How well do first-principles methods describe Ce2Te7O17Br2 (P2/c)?

Volume. Calculations give 18.14 Å³/atom with r²SCAN. In the lab it is 17.67 Å³/atom (100 K, diffraction).